DFT results

| Crystal | Space group | Case | Functional | Remark | Result | lab value |
|---|---|---|---|---|---|---|
| C3Ge3Si5Zr | Pm | - | revPBE | - | average volume per atom 15.9 Å³/atom | - |
| CdS2Zn | P3m1 | - | DFT (PBEsol) | - | wavenumber of the lowest-lying optical phonon at the Brillouin zone centre (negative if imaginary) 49.16 cm^-1 | - |
| F3HgRb | Pm-3m | biaxial ε_∥ = +3%, (001) plane | CHGNet 0.3.0 (machine-learned potential) | - | average volume per atom 20.5 Å³/atom | unstrained F3HgRb (Pm-3m): volume = 17.86 Å³/atom (diffraction) |
| MoSeTe | P-3m1 | biaxial ε_∥ = +1.2%, (0001) plane | rev-vdW-DF2 | - | average volume per atom 23.3 Å³/atom | - |
| CrF3Li | P2_13 | - | revPBE | - | magnetization M 0.80 μB/atom | - |
| Sn2O3 (tin sesquioxide) | Cmcm | fixed Pb2O3 cell | HSE06@PBE | - | computed direct gap E_g,dir 2.127 eV | - |
| N3NbTaV | P-6 | - | DFT (PBE) | doubtful: the k-mesh, or the interpolation on it, may be too coarse | DOS within ~0.2 eV of E_F 0.221 states/eV per atom | - |
| ScAlO3 (scandium aluminate) | R32 | - | MACE-MPA-0 (machine-learned potential) | without LO-TO splitting | highest Γ-point phonon frequency 730 cm^-1 | - |